monoclinic Tl3CuNb2Se12 (P2_1/c), cell and ions relaxed in r2SCAN+rVV10 | HSE06 with spin-orbit coupling | theoretical Eg^dir: 1.62 eV
orpiment (As2S3), cell and ions relaxed in r2SCAN+rVV10 | G0W0@PBE | theoretical Eg^dir: 3.01 eV [observed: As2S3 (phase not stated): smallest direct gap = 2.9 eV (single crystal, optical absorption and reflectivity)]
monoclinic Ba6BiB3S12 (P2_1/c) | PBE0 | theoretical Eg^dir: 4.21 eV
double perovskite Cs2NaFeCl6 (Fm-3m) | PBE | theoretical Eg^dir: 0.86 eV [observed: optical gap = 2.1 eV (roughly, at room temperature, by optical absorption and photoluminescence, on a single crystal)]